tetragonal lithium lanthanum tungsten oxide (LiLaW2O8) [I-4] by GGA-PBEsol (remark: doubtful) → hole effective mass m_h* harmonically averaged over directions 2.116 m_0
wurtzite AlAs [P63mc] by PBE+D3(BJ) → mean atomic volume 22.8 Å^3/atom [experimental value: AlAs (F-43m): volume = 22.67 Å³/atom (diffraction)]
D022 VNi3 by GGA-PBEsol → electronic density of states near the Fermi level (within about 0.2 eV) 0.663 states/eV per atom, average v_F 2.733 10⁵ m/s
WReS4, sheet by r²SCAN (remark: doubtful: it includes the strain energy of another functional's geometry) → formation energy -0.70 eV atom⁻¹
Ni3Ag3Sn2 [P-4m2] by GGA-PBE → a 4.323 Å, c lattice constant 6.828 Å, density 9.592 g/cm3, mean nearest-neighbor separation 2.708 Å, minimum first-shell distance around Ag 2.712 Å, distance from Ag to its farthest first-shell neighbor 3.414 Å
orthorhombic SiZr2GeO8 [Pmm2], at 0.5 GPa by SevenNet-l3i5+D3(BJ) (machine-learned potential) → mean atomic volume 10.5 Å^3/atom
tetragonal Ti2MnRu intermetallic [P4/mmm] by SevenNet-l3i5 (machine-learned potential) → bulk modulus B 177 GPa
zincite (ZnO) by PET-OMat-S (machine-learned potential) → modulus of rigidity (Hill average) 43.58 GPa, Hill Young's modulus E_H 117.0 GPa, elastic tensor component C11 180.7 GPa, elastic tensor component C12 96.84 GPa, elastic tensor component C13 89.96 GPa, elastic tensor component C33 198.6 GPa [experimental value: shear modulus = 45.6 GPa (polycrystal, 298 K, density 5700 kg/m3, read from graph), Young's modulus = 127 GPa, C11 = 209.7 GPa (zincite, single crystal, 298 K), C12 = 117.7 GPa (hexagonal), C13 = 105.1 GPa (zincite, single crystal, 298 K), C33 = 218 GPa (zincite, single crystal, 298 K)]
rhombohedral tantalum tungsten carbide (Ta4WC5) [R-3m] by PET-OMat-S (machine-learned potential) → formation energy -0.46 eV atom⁻¹
hexagonal magnesium telluride (MgTe) [P63mc], at 1.5 GPa by GGA-PBE → hole effective mass m_h* harmonically averaged over directions 0.463 m_0
rhombohedral GeSb2SeTe3 [R3m] by PET-MAD-S 1.6 (machine-learned potential) (remark: doubtful: it includes the strain energy of another functional's geometry) → formation energy -0.12 eV atom⁻¹
orthorhombic Ge2HfTiO6 [Amm2] by GGA-PBEsol → density 6.012 g/cm3, mean nearest-neighbor separation 1.901 Å, a 7.679 Å, b lattice parameter 5.636 Å, c lattice constant 5.969 Å, average nearest-neighbor distance at the 5-coordinate Ge site 2.301 Å
rhombohedral lead iron tin oxide (PbFe2SnO6) [R3], uniaxial strain ε = -1.6% along [0001] by GGA-PBEsol → avg. transverse strain ε_T 0.381 %
cubic Laves phase SrIr2 by GGA-PBE → electronic density of states near the Fermi level (within about 0.2 eV) 1.012 states/eV per atom
ReVS4 [P-3m1] by r²SCAN (remark: doubtful: it includes the strain energy of another functional's geometry) → formation energy -0.68 eV atom⁻¹
CaZnSi2O6 clinopyroxene by r²SCAN → minimum first-shell distance around O 1.591 Å, distance from O to its farthest first-shell neighbor 1.687 Å
trigonal NbWMo intermetallic [P3m1], -1% isotropic strain within the (0001) plane by SCAN → calculated band-gap energy 0.00 eV
L12 LiAl3 by GGA-PBE → electronic density of states near the Fermi level (within about 0.2 eV) 0.314 states/eV per atom, average v_F 11.97 10⁵ m/s
cubic platinum cobalt silicide (PtCoSi) [F-43m] by PET-OMat-S (machine-learned potential) → bulk modulus B 193 GPa
trigonal SnBi2Sb2Te7 [P-3m1] by PET-OMat-S+D3(BJ) (machine-learned potential) → elastic tensor component C44 29.10 GPa
rhombohedral lead mercury sulfide (Pb3HgS4) [R-3m] by PET-MAD-S 1.6 (machine-learned potential) (remark: without LO-TO splitting) → highest optical phonon frequency at Γ 239 1/cm
orthorhombic tungsten molybdenum sulfide (WMo3S8) [Pmm2], +2% isotropic strain within the (010) plane by HSE06@PBE → calculated band-gap energy 1.05 eV
monoclinic platinum palladium nickel germanide (Pt2PdNiGe4) [Pm], at 1.5 GPa by PW91 → electronic density of states near the Fermi level (within about 0.2 eV) 0.305 states/eV per atom
orthorhombic Cd2Zn6SeS5Te2 [Cmm2], -1% isotropic strain within the (001) plane by GGA-PBE → electron effective mass m* 0.11 m_0
cubic Ru [Fm-3m] by LDA → mean atomic volume 13.1 Å^3/atom [experimental value: Ru (P63/mmc): volume = 13.57 Å³/atom (diffraction)]
YNbCoAu [Amm2], at 12 GPa by GGA-PBEsol → average v_F 3.339 10⁵ m/s
Ru4CSi3 [R3] by r²SCAN → mean atomic volume 12.6 Å^3/atom
orthorhombic palladium platinum silicide (Pd3Pt3Si2) [Pmmm] by LDA → electronic density of states near the Fermi level (within about 0.2 eV) 0.307 states/eV per atom
double perovskite Ca2TiSiO6, +1.5% isotropic strain within the (001) plane by rigid-ion Morse (force field) → mean atomic volume 10.6 Å^3/atom [experimental value: unstrained Ca2TiSiO6 (Fm-3m): volume = 10.17 Å³/atom (diffraction)]
tetragonal AlPO4 [I-4], +2% isotropic strain within the (001) plane by GGA-PBEsol → frequency of the lowest Γ-point optical mode (negative values denote imaginary frequencies) 102.8 1/cm, average high-frequency dielectric constant 2.137, zero-frequency electronic refractive index (directional average) 1.462, extraordinary minus ordinary refractive index -0.002 [experimental value: unstrained AlPO4 (P3221): electronic permittivity = 2.32 (in the basal plane, optical value quoted from Weber's handbook); unstrained AlPO4 (berlinite, P3121): refractive index = 1.524 (at 589 nm)]
tetragonal Fe4CoPd5 intermetallic [P4/mmm] by GGA-PBEsol → mean atomic volume 13.1 Å^3/atom
rhombohedral NaCuTaNbO6 [R3] by optB86b-vdW → electron effective mass m* 0.85 m_0